PET-MAD-S 1.6 (machine-learned potential) run on Ti3AlGe [Pm-3m, #221] finished: G_H = 28.83 GPa, E_Hill = 78.41 GPa, elastic stiffness coefficient c11 = 254.5 GPa, elastic stiffness coefficient c12 = 12.58 GPa, elastic stiffness coefficient c44 = 4.17 GPa, Voigt-Reuss-Hill Poisson ratio ν_VRH = 0.360
r2SCAN run on SrCd2Si2 [P-3m1, #164] finished: mean atomic volume = 25.4 Å³/atom
HSE06@PBE run on 3R-AgInO2, +4.5% biaxial strain parallel to (0001) finished: theoretical energy band gap = 1.46 eV; vs lab value: unstrained AgInO2 (R-3m): optical gap = 1.9 eV (optical onset)
PBEsol run on Zn3STe2 [I-4m2] (remark: without LO-TO splitting) finished: highest phonon wavenumber at q = 0 (without LO–TO splitting) = 266 cm^-1
PET-OMat-S (machine-learned potential) run on InB2P2As [P3m1, #156] finished: G_H = 51.21 GPa, E_Hill = 130.2 GPa, elastic stiffness coefficient c11 = 147.4 GPa, elastic stiffness coefficient c12 = 30.80 GPa, elastic stiffness coefficient c13 = 83.91 GPa, elastic stiffness coefficient c33 = 210.9 GPa
PBEsol run on ordered KMgSb0.25P0.75 [I4mm, #107] finished: bulk elastic modulus = 28 GPa
PBE run on rock-salt ScS [Fm-3m], +3% biaxial strain in the (111) plane, other dimensions held finished: product of resistivity and electron mean free path in the ab plane = 9.030 10⁻¹⁶ Ω m², product of resistivity and electron mean free path along the c direction = 8.991 10⁻¹⁶ Ω m²
PBEsol run on KI [Fm-3m, #225] finished: polycrystalline longitudinal sound velocity = 2.520 km/s, v_t (polycrystal) = 1.380 km/s, θ_D from elastic constants = 130.6 K; vs lab value: longitudinal speed of sound = 2.62 km/s (at 298 K), transverse speed of sound = 1.382 km/s (rock salt, single crystal, 295 K, Hill average of single-crystal constants, ultrasonic pulse), Debye temperature = 130.8 K (NaCl structure, from elastic constants, near 0 K)
PBEsol run on γ-TiAl [P4/mmm], -0.8% uniaxial strain along [110] finished: total EPC strength λ = 0.443, mean free path l_e of conduction electrons at 300 K = 5.040 nm
PBEsol run on C15 CaPt2 [Fd-3m, #227] finished: electron-phonon resistivity at 300 K = 26.4 μΩ cm
LDA run on Li2AgSn [F-43m, #216] finished: mean atomic volume = 16.3 Å³/atom; vs lab value: volume = 17.58 Å³/atom (diffraction)
PBEsol run on LiI [P63mc] finished: elastic stiffness coefficient c33 = 23.70 GPa, elastic stiffness coefficient c44 = 4.27 GPa, Voigt-Reuss-Hill Poisson ratio ν_VRH = 0.371, polycrystalline longitudinal sound velocity = 2.518 km/s, v_t (polycrystal) = 1.139 km/s, θ_D from elastic constants = 120.7 K; vs lab value: LiI (Fm-3m): Poisson's ratio = 0.264 (single crystal, 300 K), longitudinal speed of sound = 2.85 km/s (298 K); LiI (NaCl structure, Fm-3m): transverse speed of sound = 1.609 km/s (polycrystal, derived from elastic constants and density, VRH average); LiI (rock salt, Fm-3m): Debye temperature = 179.8 K (single crystal, 295 K, from elastic constants, from Hill average velocities, ultrasonic pulse)
PBEsol run on hexagonal La2O3 finished: frequency of the lowest Γ-point optical mode (negative values denote imaginary frequencies) = 104.0 cm^-1, lattice thermal conductivity at 300 K, averaged over x, y and z = 4.052 W/(m K), phonon thermal conductivity perpendicular to the c-axis at 300 K = 4.100 W/(m K), c-axis component of the lattice thermal conductivity tensor at 300 K = 3.955 W/(m K), isotropic average of the lattice thermal conductivity tensor at 300 K in the absence of isotopic disorder = 4.053 W/(m K)
PBEsol run on fcc Ca [Fm-3m] finished: mean atomic volume = 40.6 Å³/atom; vs lab value: volume = 43.63 Å³/atom (299 K, diffraction)
PBEsol run on NaCl, -1.6% axial strain in the [110] direction finished: frequency of the lowest Γ-point optical mode (negative values denote imaginary frequencies) = 168.7 cm^-1
PBE run on AlB2-type ZrB2, -0.8% biaxial strain parallel to (11-20) (remark: without LO-TO splitting) finished: highest phonon wavenumber at q = 0 (without LO–TO splitting) = 783 cm^-1
LDA run on ZrSb [Fm-3m, #225] finished: mean atomic volume = 23.6 Å³/atom
r2SCAN run on Li2Se [Fm-3m, #225], at the lattice parameters of Li2S finished: theoretical minimum direct band gap = 4.758 eV
PBE run on cubic diamond (C) (remark: without LO-TO splitting) finished: highest phonon wavenumber at q = 0 (without LO–TO splitting) = 1293 cm^-1; vs lab value: highest zone-centre phonon = 1332 cm⁻¹ (diamond, single crystal, T2g, Raman)
PBEsol run on Cu2ZnGeTe4 [I-42m, #121] finished: density = 6.042 g/cm3, average nearest-neighbor distance = 2.558 Å, cell length a = 5.994 Å, unit-cell edge length c = 11.86 Å, mean bond length between the Te site and its 4 nearest neighbours = 2.588 Å; vs lab value: density = 6.067 g/cm³ (stannite, 300 K, X-ray), a = 5.977, c = 11.883 Å (stannite, 300 K)
PBEsol run on rock-salt ZrN [Fm-3m], +1.5% uniaxial strain along [110] finished: total EPC strength λ = 0.701, mean free path l_e of conduction electrons at 300 K = 5.931 nm; vs lab value: unstrained ZrN (Fm-3m): electron–phonon coupling constant = 0.67
PBEsol run on rutile SnO2, at a pressure of 1.5 GPa finished: bulk elastic modulus = 198 GPa; vs lab value: SnO2 (cassiterite (rutile structure), P42/mnm) at ambient pressure: bulk modulus = 212.3 GPa (298 K, adiabatic)
PBEsol run on InAl2P2As [I-4m2], -3% biaxial strain in the (001) plane finished: cell length a = 3.889 Å, unit-cell edge length c = 17.55 Å, density = 3.823 g/cm3, average nearest-neighbor distance = 2.398 Å, shortest bond length from P to its first coordination sphere = 2.362 Å, maximum first-shell P–neighbour separation r_max = 2.509 Å
PBEsol run on Ir2CuAl [P4/mmm, #123] finished: density = 15.15 g/cm3, average nearest-neighbor distance = 2.566 Å, cell length a = 4.191 Å, unit-cell edge length c = 2.963 Å, mean bond length between the Ir site and its 12 nearest neighbours = 2.699 Å
CHGNet 0.3.0 (machine-learned potential) run on ordered Mg0.5Zn0.5O [P-4m2, #115], (100)-plane biaxial strain: +2%, cell clamped out of plane finished: strain energy per atom = 7.392 meV/atom, average of the two in-plane principal stresses (tension taken as positive) = 4.637 GPa
mBJ run on NaInO2 [R-3m, #166], uniaxial [0001] strain of +1%, laterally clamped finished: theoretical energy band gap = 4.24 eV; vs lab value: unstrained NaInO2 (R-3m): band gap = 3.9 eV (powder)
PBEsol run on WMo2 [I4/mmm, #139] finished: θ_D from elastic constants = 425.6 K
PBEsol run on WMoAgAl5 [P4/mmm, #123] finished: frequency of the lowest Γ-point optical mode (negative values denote imaginary frequencies) = 62.53 cm^-1
CHGNet 0.3.0 (machine-learned potential) run on alpha-WC, (10-10)-plane biaxial strain: +2.25%, cell clamped out of plane finished: strain energy per atom = 18.40 meV/atom, average of the two in-plane principal stresses (tension taken as positive) = 13.33 GPa
PBEsol run on TiMo2 [P-3m1, #164] finished: elastic stiffness coefficient c13 = 179.5 GPa, elastic stiffness coefficient c33 = 274.1 GPa, elastic stiffness coefficient c44 = 85.40 GPa, polarization-averaged intraband plasma energy = 6.145 eV, basal-plane Drude plasma energy ħω_p = 6.050 eV, c-axis Drude plasma frequency = 6.333 eV
PET-OMAD-S (machine-learned potential) run on rock-salt LiBr [Fm-3m], at 5 GPa finished: G_H = 26.94 GPa, E_Hill = 69.04 GPa, elastic stiffness coefficient c11 = 97.56 GPa, elastic stiffness coefficient c12 = 30.13 GPa, elastic stiffness coefficient c44 = 23.18 GPa, Voigt-Reuss-Hill Poisson ratio ν_VRH = 0.281; vs lab value: LiBr (B1, Fm-3m) at ambient pressure: C44 = 19.02 GPa (single crystal, 298 K, adiabatic); LiBr (Fm-3m) at ambient pressure: C12 = 18.7 GPa (295 K), Poisson's ratio = 0.267 (single crystal, 300 K); LiBr (NaCl structure, Fm-3m) at ambient pressure: Young's modulus = 37.67 GPa (polycrystal, 298 K, Voigt-Reuss-Hill average of single-crystal constants, from single-crystal elastic constants); LiBr (rock salt, Fm-3m) at ambient pressure: shear modulus = 15.06 GPa (295 K, Hill average of single-crystal elastic constants, ultrasonic pulse); LiBr (rocksalt, Fm-3m) at ambient pressure: C11 = 39.4 GPa
PBEsol run on InAlNSb [R3m, #160], at the lattice parameters of InGaNSb finished: average nearest-neighbor distance = 2.156 Å, mean first-shell distance ⟨R⟩ for the Al site = 1.863 Å